First-principles data

1. Al1 Ga1 O3 (R3c, rhombohedral), (11-20) surface, 4.9 Å film: DFT-PBE calculated band gap Eg 2.05 eV [expt.: Al1 Ga1 O3 (alloy, R-3c): band gap = 6.45 eV (film, XPS energy-loss onset)]